Computed values

Ag2CuAl3 (space group Cmmm, no. 65) was studied in DFT (PBEsol), where its lowest optical phonon frequency at Γ (imaginary shown as negative) equals 75.59 1/cm.
Hg2Zn4S5Se (space group R3m, no. 160) ((0001) in-plane biaxial strain of +1%) was studied in DFT (PBEsol), where its cell volume per atom equals 22 Å³/atom.
Experiment gives unstrained TaC (Fm-3m) a volume of 11.04 Å³/atom (diffraction). Within HSEsol, rock-salt TaC (space group Fm-3m) (+3% uniaxial strain along [110]) is found to have a cell volume per atom of 11 Å³/atom.
Within r2SCAN meta-GGA, LiLaRhSb (space group F-43m, no. 216) is found to have a calculated energy gap of 0.8 eV.